DFT results

[GGA-PBEsol] Pb2Zn2STe3 (space group Pm): volume = 29.1 Å³/atom
[HSE] ordered Sc₀.₂₅Al₀.₇₅N (space group #156), on the lattice of GaAl3N4: computed band gap = 4.29 eV
[GGA-PBEsol] TeMoO6 (space group I4/m): mean electron mass = 0.33 m_e
[GGA-PBEsol] rocksalt CeO, -1.5% biaxial strain in the (111) plane: mean Fermi velocity = 1.971 10⁵ m/s, energy relative to the unstrained cell = 5.605 meV/atom, mean in-plane stress, positive in tension = -3.678 GPa
[r2SCAN+rVV10] YScInN₃ (space group #156): energy of formation = -1.41 eV/atom
[r²SCAN] TaNbC2 (space group R-3m): volume = 11.2 Å³/atom
[PET-OMat-S (machine-learned potential)] rock-salt ZrC (space group Fm-3m): shear modulus (Hill average) = 155.7 GPa, Young's modulus (Hill average) = 377.2 GPa, elastic constant C11 = 448.6 GPa, elastic constant C12 = 102.3 GPa, elastic constant C44 = 145.0 GPa, Poisson's ratio (Hill average) = 0.211; vs measured: shear modulus = 162 GPa (298 K), Young's modulus = 400 GPa (ceramic, typical value), C11 = 470 GPa (roughly, at room temperature, from phonon dispersion curves), C12 = 98.7 GPa (cubic, single crystal, 298 K), C44 = 159 GPa (rock salt, single crystal), Poisson's ratio = 0.196 (cubic, 293 K, polycrystal average from single-crystal data)
[GLLB-SC] CsCu₂Br₃ (space group #63): mean electron mass = 0.40 m_e
[GGA-PBEsol] CoFe (space group #164) (remark: doubtful): density of states within about 0.4 eV of the Fermi level = 1.335 states/eV per atom, largest spin moment on one atom = 1.422 μB; vs measured: Fe0.5Co0.5 (alloy): ordered moment = 2.9 μB (for Fe, neutron diffraction)
[RPBE] Cs₂AuMnCl₆ (space group #164), at 4 GPa: net moment = 0.39 μB/atom
[WC] hexagonal Na₃Sb (space group #194), -0.75% biaxial strain in the (0001) plane: mean electron mass = 0.07 m_e
[AM05] ordered Ga₀.₇₅Al₀.₂₅P₀.₂₅As₀.₇₅ (space group #8): energy of formation = -0.37 eV/atom
[rev-vdW-DF2] MoSeS (space group #164), +1.6% biaxial strain in the (0001) plane: computed band gap = 0.37 eV; vs measured: MoSeS (P3m1): band gap = 1.96 eV (film, 1 layer, 13 K, scanning tunnelling spectroscopy)
[GGA-PBEsol] LiMg6MnO8 (space group P4/mmm): net moment = 0.25 μB/atom
[GGA-PBEsol] Cs₂PdF₆ (space group #225), -2% uniaxial strain along [111]: mean electron mass = 3.08 m_e
[r²SCAN] WTaO4 (space group I-4m2), at 12 GPa, started as F222: density of states within about 0.2 eV of the Fermi level = 0.195 states/eV per atom
[PBE+D3(BJ)] wurtzite BP (space group P63mc): mean electron mass = 0.34 m_e; vs measured: BP (zincblende, F-43m): electron mass = 0.67 m_e (300 K)
[HSE] Ga2Al4NP5 (space group P3m1): computed smallest direct gap = 0.636 eV
[r²SCAN] PbSi₅C₃Ge₃ (space group #156), +2.25% uniaxial strain along [1-100], other dimensions held: density of states within about 0.4 eV of the Fermi level = 0.085 states/eV per atom
[r²SCAN] IrCu₃Al₈ (space group #21), -1.5% biaxial strain in the (010) plane: density of states within about 0.4 eV of the Fermi level = 0.333 states/eV per atom, mean in-plane stress, positive in tension = -3.769 GPa
[GGA-PBE] ordered Sn₀.₅Si₀.₅O₂ (space group #4), at 5 GPa (remark: doubtful: it relaxed to a cell whose proportions differ from the given one's by over 8%): computed smallest direct gap = 2.190 eV
[GGA-PBE] Sc₂YN₃ (space group #12), on the lattice of Sc2InN3: mean distance to the nearest neighbour = 2.251 Å, mean distance from the Y site to its 6 nearest neighbours = 2.331 Å
[LDA] ordered Cd₀.₆Zn₀.₄S₀.₆Se₀.₄ (space group #160): mean electron mass = 0.10 m_e
[GGA-PBEsol] Ta₃Mo (space group #123), -2.25% biaxial strain in the (001) plane: density of states within about 0.2 eV of the Fermi level = 1.052 states/eV per atom
[rSCAN] V2O2Se (space group I41md), at 4.5 GPa: density of states within about 0.2 eV of the Fermi level = 0.610 states/eV per atom, spin polarisation near the Fermi level = 67.41 %, largest spin moment on one atom = 1.552 μB
[GGA-PBE] BiNiO2S (space group P4mm): density = 7.112 g/cm³, mean distance to the nearest neighbour = 2.095 Å, lattice constant a = 3.794 Å, lattice constant c = 5.382 Å, mean distance from the Ni site to its 5 nearest neighbours = 2.011 Å
[PBE+U] Ca₂Ni₉O₁₃ (space group #12): lattice constant a = 9.858 Å, lattice constant b = 3.023 Å, lattice constant c = 16.50 Å, β of the conventional cell = 99.30 °
[GGA-PBEsol] WO₃ (space group #221): computed band gap = 0.54 eV; vs measured: WO3 (monoclinic, P21/c): band gap = 2.8 eV
[PBEsol0] wurtzite ZnS (space group P63mc): computed band gap = 3.78 eV; vs measured: band gap = 3.87 eV
[MACE-MPA-0 (machine-learned potential)] Fe₂Co₂Pd (space group #107) (remark: doubtful: it relaxed to a cell whose proportions differ from the given one's by over 8%; without LO-TO splitting): top optical phonon = 238 cm-1
[AM05] Fe₂Co₃Pt₃ (space group #115), -1.6% biaxial strain in the (001) plane: computed band gap = 0.00 eV
[GGA-PBEsol] LaAlInN₃ (space group #156), on the lattice of YAlInN3: lowest optical phonon at the zone centre (negative if imaginary) = 70.89 cm⁻¹